DFT results

At the PBEsol level, Ru3Pd3Al5Sn [Cmm2] (-1% biaxial strain in the (001) plane) shows a V/N of 14.0 Å3/atom.
According to r2SCAN, CoHgC4N4Se4 [I-4] (remark: doubtful: it relaxed to a cell whose proportions differ from the given one's by over 8%) has a V/N of 22.1 Å3/atom. In the lab, it shows a volume of 21.00 Å³/atom (213 K, diffraction).
At the PBEsol level, CsCl-type strontium monotelluride [Pm-3m] (at 2 GPa) shows a median energy of optical transitions of 4.197 eV.
At the r2SCAN level, Mn8Ru3Pd [P4/mmm] (remark: doubtful: it relaxed to a cell whose proportions differ from the given one's by over 8%) shows an elastic constant C44 of 120.8 GPa and a highest spin magnetic moment among all atomic sites of 3.924 Bohr magnetons.
According to PET-OMat-S (machine-learned potential), CrZr4N5 [R-3m] (remark: without LO-TO splitting) has an ω_max(Γ) of 522 cm-1.
At the PBEsol level, Rb2FeO4 [Cmcm] (spins alternating (001) planes) shows a highest spin magnetic moment among all atomic sites of 1.243 Bohr magnetons and an energy relative to the ferromagnetically initialized state of -3.17 meV per Fe atom.
According to PBEsol+SOC, uranium diantimonide (USb2) [P4/nmm] (remark: not the ground state) has a magnetic moment of 0.45 μB per atom.
According to PET-OMat-S (machine-learned potential), MgCu6Ge [Cmmm] (Cmmm order) has a transverse wave speed c_T in a polycrystalline solid of 1.914 km s⁻¹ and a θ_D from the mean sound velocity of 273.8 K.
At the r2SCAN level, Sn3Ni4Y2Mg [P-4m2] shows a formation energy per atom of -0.48 eV/atom.
At the rVV10 level, TiZr2HfTe8 [P2/m] shows a density of states within about 0.4 eV of the Fermi energy of 0.419 states/eV per atom, a G_VRH of 19.58 GPa, a polycrystalline Young's modulus (Hill) of 48.49 GPa and a VRH Poisson's ratio of 0.239.
At the r2SCAN+SOC level, L12 SnPt3 [Pm-3m] (+3.6% shear strain between [110] and [001]) shows a density of states within about 0.2 eV of the Fermi energy of 0.326 states/eV per atom, a mean Fermi speed of 2.622 10⁵ m/s, an energy relative to the unstrained structure of 4.829 meV per atom and a shear component of the stress tensor of 2.631 GPa.
At the HSE06 level, InGaPAs [Pmm2] (at 0.5 GPa) shows a largest P–ligand distance in the first coordination shell of 2.539 Å and a relative volume change of -0.568 %.
According to MS0, CoIr2Ru [Pmmm] (spins up-up-down) has a density of states within about 0.4 eV of the Fermi energy of 0.855 states/eV per atom, a spin polarization P close to the Fermi level of -1.05 % and a highest spin magnetic moment among all atomic sites of 1.669 Bohr magnetons.
At the r2SCAN+rVV10 level, C6H4N2Se [P2_1/c] (at 3 GPa) (remark: doubtful) shows a hole eff. mass (directional harmonic avg.) of 4.151 mₑ.
At the PBEsol level, CuZn3Au12 [Im-3m] (+2.4% biaxial strain in the (001) plane) shows an energy relative to the unstrained structure of 3.378 meV per atom and a mean in-plane stress (negative in compression) of 1.262 GPa.
At the r2SCAN level, MgCdHgTe3 [C2221] shows a hole eff. mass (directional harmonic avg.) of 0.246 mₑ, a G_VRH of 13.82 GPa, a polycrystalline Young's modulus (Hill) of 37.12 GPa, a VRH Poisson's ratio of 0.343 and a polycrystalline longitudinal sound velocity of 3.178 km s⁻¹.
At the SevenNet-l3i5 (machine-learned potential) level, TcTlCsFCl5 [P4_2mc] shows a highest Gamma-point phonon wavenumber of the calculated cell of 517.6 cm-1 and a relative energy E_rel (reference: Imm2 ordering) of 0.377 meV per atom.
At the r2SCAN+D3(BJ) level, AlGa4N2As3 [R3m] shows a density of states within about 0.2 eV of the Fermi energy of 0.063 states/eV per atom.
According to evGW@r2SCAN, chalcopyrite CuGaS2 [I-42d] (-0.75% uniaxial strain along [100]) has a calculated electronic band gap of 2.10 eV. As measured, unstrained CuGaS2 (chalcopyrite, I-42d) has a band gap of 2.4 eV (direct).
According to r2SCAN, B1 indium(II) selenide (at 1.5 GPa) has a bulk modulus B of 65 GPa. As measured, InSe (rock-salt, Fm-3m) has a bulk modulus of 51.2 GPa (high-pressure phase, equation of state extrapolated to zero pressure, powder XRD).
At the PBEsol level, ordered Ti0.75Hf0.25Mn [Fmmm] shows a magnetic moment of 0.34 μB per atom.
According to HSE06, BiSn3Pd4Ba2 [P-4m2] has a density of states within about 0.2 eV of the Fermi energy of 0.513 states/eV per atom.
According to PBEsol+DMFT, LuMn6Se8 [Fm-3m] (remark: not the ground state) has a highest long-lived on-site d-electron moment in the paramagnetic (PM) phase of 4.254 Bohr magnetons and a largest instantaneous d-electron local moment of 4.319 Bohr magnetons.
At the r2SCAN level, ordered AlP0.5Sb0.5 [I-42d] (-2.4% uniaxial strain along [100], other dimensions held) shows a calculated direct band gap of 1.536 eV.
At the PBEsol+D3 level, BCl3 [P63/m] (at 8 GPa) shows a V/N of 17.3 Å3/atom.
At the BEEF-vdW level, AlNiCo2 [Fm-3m] (+0.8% uniaxial strain along [111]) shows a V/N of 11.5 Å3/atom.
According to r2SCAN, Ni3Ir3Hf2 [Pmmm] has a largest Ir–ligand distance in the first coordination shell of 2.730 Å.
At the SevenNet-l3i5 (machine-learned potential) level, ZrScFe7 [Cm] shows a formation energy per atom of -0.23 eV/atom.
According to PBEsol, AgCuMgI4 [Aem2] has a formation energy per atom of -0.69 eV/atom.
At the BEEF-vdW level, YFeO3 [P4mm] (remark: not the ground state) shows a density of states within about 0.2 eV of the Fermi energy of 0.230 states/eV per atom, a spin polarization P close to the Fermi level of -19.77 % and a highest spin magnetic moment among all atomic sites of 3.833 Bohr magnetons.
According to HSE06+D3, C7H4BrNS [P2_1] has a lattice parameter a of 4.023 Å, a unit cell dimension b of 9.703 Å, a cell length c of 9.521 Å, a density of 1.930 g/cm^3, an average distance from each atom to its closest neighbor of 1.255 Å and a conventional-cell β of 97.47 degrees.
According to BEEF-vdW, Al3Ni3PtCo [Amm2] (+1% biaxial strain in the (010) plane) has a density of states within about 0.2 eV of the Fermi energy of 0.623 states/eV per atom.